When In2HfSiO7 in Cm, no. 8 (-0.8% strain applied along the [001] axis) is calculated with DFT-HSE06, the computed lowest direct bandgap is 4.492 eV, the strain energy is 0.236 meV/atom and the uniaxial stress (tension positive) is -0.935 GPa. When C6N4 (ethenetetracarbonitrile) in P-43m, no. 215 is calculated with HSE06+D3(BJ), the computed lowest direct bandgap is 5.480 eV, the Voigt–Reuss–Hill shear modulus is 371.1 GPa, the Hill-averaged Young's modulus is 821.2 GPa, the energy relative to the P21/c phase is -378.4 meV/atom, the Poisson's ratio (Hill) is 0.106 and the aggregate compressional wave velocity VP is 15.83 km s⁻¹. When cyclohexasulfur (elemental sulfur) is calculated with DFT-r2SCAN, the computed lowest direct bandgap is 2.575 eV. We ran r²SCAN+D3(BJ) on MgSnH6 in P312 and found that its computed lowest direct bandgap is 1.619 eV. When LiAlSiGeO6 in P2, no. 3 (+0.5% biaxial strain parallel to (010)) is calculated with GW (G₀W₀@HSE06), the computed lowest direct bandgap is 8.184 eV. In experiments on N2 (Pa-3), the optical gap is 8.5 eV (film, 6 K, VUV absorption). When N (elemental nitrogen) in Cmcm, no. 63 (at 3 GPa) is calculated with B1WC, the computed lowest direct bandgap is 8.546 eV. When Cd2Zn3S3Se2 in R-3m, no. 166 is calculated with DFT-HSE06 (remark: doubtful), the computed lowest direct bandgap is 0.821 eV. When Sr4SeTe3 in Cmmm, no. 65 (+1.2% strain applied along the [100] axis) is calculated with DSH, the computed lowest direct bandgap is 2.911 eV. When CaCdPH in P63mc, no. 186 is calculated with DD-r²SCANH, the computed lowest direct bandgap is 2.608 eV. When Hf3TiO8 in I-42m is calculated with HISS+SOC, the computed lowest direct bandgap is 6.285 eV. When C20H10N4S2 in P-1, no. 2 is calculated with HSE06+D3(BJ), the computed lowest direct bandgap is 1.449 eV. We ran DFT-HSE06 on K5AgO2Po in P4/mmm, no. 123 and found that its computed lowest direct bandgap is 2.507 eV, its direction-averaged hole mass mh (harmonic mean) is 1.046 m_0, its Voigt–Reuss–Hill shear modulus is 10.27 GPa, its Hill-averaged Young's modulus is 26.71 GPa, its elastic constant C11 is 39.72 GPa and its elastic constant C12 is 8.99 GPa. When YSc2GaN4 in Cm, no. 8 is calculated with DFT-HSE06, the computed lowest direct bandgap is 2.449 eV. When SiBi4Se7 in P-3m1, no. 164 (-4.5% biaxial strain parallel to (0001)) is calculated with SCAN0, the computed lowest direct bandgap is 1.583 eV. When CaSnO3 (calcium metastannate) in R-3, no. 148 is calculated with TASK, the computed lowest direct bandgap is 5.272 eV. When TiSn3O8 in Immm, no. 71 (+2% biaxial strain parallel to (001)) is calculated with DFT-HSE06, the computed lowest direct bandgap is 3.438 eV, the direction-averaged hole mass mh (harmonic mean) is 1.567 m_0 and the average in-plane normal stress (+ tensile, − compressive) is 10.46 GPa. When Cs2AgSbF6 in Fm-3m, no. 225 is calculated with LAK, the computed lowest direct bandgap is 3.577 eV. We ran PBE0 on La3YLu2O9 in P3m1 (+1.5% uniaxial strain along [0001], other dimensions held) and found that its computed lowest direct bandgap is 6.299 eV. We ran PBE0-1/3 on In5AlP6 in Pm, no. 6 and found that its computed lowest direct bandgap is 2.885 eV. When Li2Ge2Se3 in C2/m, no. 12 is calculated with DFT-PBEsol, the computed lowest direct bandgap is 0.938 eV. When C18H10Cl2 in P-1, no. 2 (at 6 GPa) is calculated with HSE06+D3(BJ) (remark: doubtful: the cell isn't fully relaxed), the computed lowest direct bandgap is 1.388 eV and the direction-averaged hole mass mh (harmonic mean) is 1.598 m_0. When CN in Pnnm, no. 58 (at 8 GPa) is calculated with DFT-HSE06, the computed lowest direct bandgap is 6.228 eV and the direction-averaged hole mass mh (harmonic mean) is 0.623 m_0. When ScPb2PO6 in P4/mmm, no. 123 is calculated with TPSS, the computed lowest direct bandgap is 0.856 eV. We ran DFT-HSE06 on Ba2Ag4Sn2SeS5Te2 in P1, no. 1 and found that its computed lowest direct bandgap is 1.294 eV.